Computed values

## nitrogen–iodine neutral-atom pair in isolation, lowest electronic state found, relative to the separated-atom limit
scalar-relativistic Hartree-Fock results
remark: not checked against measurements
pair potential V(r) at r = 1.1 Å: 46.10 eV
pair potential V(r) at r = 1.2 Å: 28.14 eV
pair potential V(r) at r = 1.3 Å: 16.82 eV
pair potential V(r) at r = 1.4 Å: 9.804 eV
pair potential V(r) at r = 1.5 Å: 5.529 eV
pair potential V(r) at r = 1.6 Å: 2.966 eV

## gas-phase dissociative electron attachment e⁻ + ZnCpMe → ZnMe⁻ + Cp
ωB97M-V//ωB97X-D3(BJ) results
remark: not checked against measurements
minimum energy thermochemically required for the reaction at 0 K: 2.28 eV

## bixbyite In2O3, Sn_In–V_In complex, charge -1, spin 1/2, on the In site with 6 O at a mean 2.18 Å and the In site with 6 O at a mean 2.19 Å, about C1 symmetry, nucleus: In with 6 O at 2.12 to 2.23 Å, 4.7 Å from the atom with the most spin
DD-PBE0 on HSE06 geometries results
remark: this charge is never the stable one; the sign means little, as η is near 1
indium-115 quadrupole coupling constant eQV_zz/h: -112 MHz

## In-Ga-O in the amorphous phase (In:Ga at. ratio 1:5), O atom (bonded to 1 In and 2 Ga; 3.92 Å from the defect) at an O vacancy holding one H (charge +1; as H on metal; the missing O was bonded to 1 In and 3 Ga; nearest metals Ga at 2.0 Å, In at 2.3 Å, Ga at 2.4 Å, Ga at 2.9 Å and In at 3.6 Å)
r2SCAN meta-GGA results
remark: not checked against measurements; a learned potential made the glass; without the cell's charged background, about 0.2 eV higher per unit of positive charge; with the core hole its sign may differ
initial-state oxygen 1s core-electron binding energy minus its mean value in the film without defects: -0.25 eV
O 1s BE shift (initial state only, same atom, defective minus pristine): 0.06 eV

## Ba-doped, O-deficient tetragonal ZrO2 (P42/nmc) with Ba on 3.12% of cation sites and compensating vacancies on 1.56% of O sites, Zr31BaO63 SQS supercell, one configuration, matched to the polar phase's (111) plane at -1% biaxial strain, own lowest-energy orientation
DFT (PBEsol) results
remark: the same calculation in r2SCAN+rVV10 missed its lab check; linear only in small fields
mean static dielectric constant at fixed strain: 59.6
static εzz at fixed strain, z along the film normal and the fourfold axis at about 55° to z: 76.1
smallest eigenvalue of the static εr tensor at zero strain change: 22.9
intermediate principal low-frequency dielectric constant at constant strain, ionic plus electronic: 57.7
largest principal static relative permittivity ε^S: 98.4

## CH2C(CH2)C(CH2)CH2* → CH2C(CH)C(CH2)CH2* + H* step on ruthenium/silicon-terminated CsCl-type RuSi(110)
rev-vdW-DF2 results
remark: this method missed its lab check
ETS − EIS, with the adsorbed reactant as initial state: 0.95 eV

## SnF4 (001) surface, reaction Sn* + 4 F* → Sn vacancy + SnF4(g) at a top Sn atom (originally bonded to 6 F), 1.65 nm² slab cell
r2SCAN+rVV10 results
remark: not checked against measurements
energy required for desorption of the etch product: 4.56 eV

## methylated amorphous SiO2 (a model of SiOCH), with 2.8 Si-CH3 and 1.4 OH per nm², AlCl3 adsorbed, 1.45 nm² cell
transition-state theory on r2SCAN+rVV10 results
remark: not checked against measurements; one patch of a glass that a learned potential made; the slab may have a lower form
Arrhenius activation energy of molecular desorption at 250 °C: 1.33 eV
log10(A_des / s⁻¹) for molecular desorption at 250 °C: 17.0
log10 of the molecular desorption rate constant in s⁻¹ at 150 °C: 1.1
log10 of the molecular desorption rate constant in s⁻¹ at 250 °C: 4.2
log10 of the molecular desorption rate constant in s⁻¹ at 350 °C: 6.2
log10 of the molecular desorption rate constant in s⁻¹ at 450 °C: 7.7

## a-InGaZnO4 (low density, 5.24 g/cc), O atom (neighbours Ga at 1.85 Å (which has 4 O), Ga at 1.90 Å (5 O), In at 2.09 Å (3 O); 3.79 Å from the defect) at an O vacancy holding one H (charge -1; as H on metal; the missing O was bonded to 2 In and 2 Zn; nearest metals In at 1.5 Å, In at 2.1 Å, Zn at 2.5 Å, Zn at 2.6 Å and Ga at 3.9 Å)
LAK ΔSCF on r2SCAN geometries results
remark: not checked against measurements; a learned potential made the glass; metals trap two of the electrons, and in HSE06 such forms are almost never as stable as charge +1; without the cell's charged background, about 0.2 eV higher per unit of positive charge
O 1s core-level binding energy shift relative to the O average in the defect-free film: -0.37 eV

## rhombohedral P
RPBE + Boltzmann transport with electron-phonon scattering results
remark: without dispersion, so weakly bound layers or chains may lie too far apart
phonon-limited electrical resistivity along a at 295 K: 52.2 μΩ cm
ρc(295 K), phonon-limited: 48.1 μΩ cm
phonon-limited electrical resistivity at 295 K from the direction-averaged conductivity: 50.8 μΩ cm
electron mean free path at 295 K, ρλ/ρph: 7.58 nm

## hexagonal La2O3 (P-3m1), Al on La's site, in its lowest form at each charge
DD-r2SCAN results
remark: not checked against measurements
defect relaxation volume for q = 0: -4.3 Å3
strain derivative of the formation energy in charge state 0 under tensile biaxial strain in the (001) plane: 239 meV/%
dE_f/dε (uniaxial stress ∥ [100], tensile ε > 0, q = 0): 46 meV/%

## a free-standing (-101) film of 6 cation layers cut from monoclinic (P21/c) ZrO2, bare
HSE06 on r2SCAN+rVV10 geometries results
remark: this method missed its lab check; the k-mesh can miss a band edge
ionization energy from the bulk VBM averaged over both surfaces: 7.43 eV

## rock-salt ScSe (Fm-3m)
DFT (PBEsol) results
remark: the lattice has imaginary phonons at 295 K in one or more functionals
unit cell dimension a: 5.396 Å
measured: a = 5.437 Å (diffraction)

## Ge (Fd-3m, No. 227), V_Ge at an undissociated perfect screw dislocation, Burgers vector 1/2⟨110⟩, line along ⟨110⟩, core structure: glide set, reconstructed with a double period, one defect per 16.1 Å of line
HSE06 on r2SCAN geometries results
remark: the same calculation in r2SCAN missed its lab check in Si; an electronic state is unsure; the clean core has a lower form
defect–dislocation binding energy at EF = EV + 0.17 eV, positive for attraction: 2.07 eV
defect–dislocation binding energy at EF = EV + 0.42 eV, positive for attraction: 1.80 eV

## In-Zn-O in the amorphous phase (In:Zn at. ratio 1:1), O atom (bonded to 2 In and 2 Zn; 2.86 Å from the defect) at an O vacancy holding one H (charge +1; as H on metal; the missing O was bonded to 2 In and 1 Zn; nearest metals Zn at 1.9 Å, In at 1.9 Å, In at 2.1 Å, Zn at 3.4 Å and Zn at 3.5 Å)
HSE06 on r2SCAN geometries results
remark: such values missed their lab check; a learned potential made the glass
¹⁷O quadrupolar coupling constant C_Q: -3.03 MHz

## amorphous 2:1:3 indium-gallium-zinc oxide, In atom (neighbours O at 2.06, 2.06, 2.12, 2.19 and 2.34 Å; nearest metal Ga at 2.93 Å; 2.27 Å from the defect) at an O vacancy (charge +1; the missing O was bonded to 2 In, 1 Ga and 1 Zn; nearest metals Ga at 1.8 Å, In at 2.3 Å, In at 2.4 Å, Zn at 2.5 Å and Ga at 3.2 Å)
r2SCAN meta-GGA results
remark: not checked against measurements; a learned potential made the glass; it may ionize in a larger cell; this method's Ga and In couplings were 30 to 70% too small in two measured radicals; the isotropic part lacks core polarization; this form is never the stable one in HSE06
isotropic hyperfine constant A_iso of ¹¹⁵In: 358 MHz
principal value of A(¹¹⁵In) with the smallest magnitude: 345 MHz
¹¹⁵In HFCC (intermediate-magnitude principal component): 346 MHz
strongest principal hyperfine coupling to the indium-115 nucleus: 383 MHz

## CoCl2(10-14) with a single CoCl2 unit added, added Co atom (originally bonded to 4 Cl) carrying 1 Me2amd (the surface has 1 Cl fewer; Me2amd = N,N'-dimethylacetamidinate), 1.49 nm² slab cell
r2SCAN+rVV10 results
remark: another spin state is close in energy
atomic charge of Co from Bader analysis: 1.16 e
net Bader charge of all ligands: -0.40 e
Co atom outward displacement: 0.44 Å
shortest surface bond of the Co atom: 2.21 Å
CN of Co to the surface (remaining bonds, excluding ligands): 2

## gas-phase reaction SnH2(OMe2) → SnH2 + Me2O
PBE0-D3(BJ) results
remark: not checked against measurements
bond dissociation energy at 298 K (as an enthalpy): 62.2 kJ/mol
reaction entropy at 298 K and 1 bar: 130 J/(mol K)

## h-BN-like bulk Al0.75Sc0.25N (layers kept flat) with 8.33% cation-site Hf and 8.33% anion-site C substitution, zero stress, one Al32Sc12Hf4C4N44 special quasirandom structure (SQS)
DFT (PBEsol) results
remark: the same calculation in HSE06 missed its lab check
calculated band gap Eg (counting any defect levels): 1.1 eV

## Ta(CO)3 adsorbed on Si-terminated TaSi2(10-12)
RPBE//rev-vdW-DF2 results
remark: the same calculation in rev-vdW-DF2 missed its lab check
formation energy referenced to solid Ta and gas-phase CH4, H2O and H2: 4.93 eV

## vacant O site with 2 hydrogen atoms introduced, located close to where amorphous Al2O3 meets the (001) face of bixbyite In2O3, located in bixbyite-type In2O3 at a distance of 0.0 Å from interface 1
HSE06 hybrid DFT results
remark: one site in one model
total spin moment in charge state 0: 0.00 μB

## gas-phase reaction NH2F → NHF + H
PBE0-D3(BJ) results
R(N-H_LG) in the reactant, LG = leaving group: 1.019 Å
total Wiberg-Mayer bond order to the leaving ligand: 0.88
relaxed bond stiffness (inverse compliance) of the bond being cleaved: 668 N/m
sum of Bader atomic charges over the leaving ligand in the reactant: 0.38 e
vertical electronic dissociation energy (unrelaxed fragments): 399 kJ/mol

## porous OSG low-k dielectric (SiCOH) with Si:CH3 = 3:2 (represented by Si27C18O45H54), reaction Si-O + H2O → Si-OH + H-O of one molecule with one Si-O bond, product state for one 1.61 Å Si–O bond chosen for a low-energy transition state, attacked Si bonded to 4 O, leaving O bonded to 2 Si with a bond angle of 133°
r2SCAN+rVV10 results
remark: the glass is a bond-switching model
Si–O distance (attacked atom to leaving atom): 3.28 Å
distance between the attacked Si and the O of the molecule: 1.61 Å
d(O_molecule–H_transferred): 2.97 Å
interatomic distance between the departing O and the migrating H: 0.97 Å

## Si(100)-(2×1), with one F on each dimer atom, etch step (*Ge)(*Si)SiF2 + F2(g) → (*Ge)SiF3 + *SiF (F2 breaking the Si-Si back bond; once the site has reacted with 1 F2; Ge in place of one of the site's Si neighbours), 1.18 nm² cell
RPBE//r2SCAN+rVV10 results
remark: not checked against measurements
energy of the product state with respect to the non-interacting reactants: -6.32 eV
reaction energy at the most favourable site found (product relative to separated reactants): -6.74 eV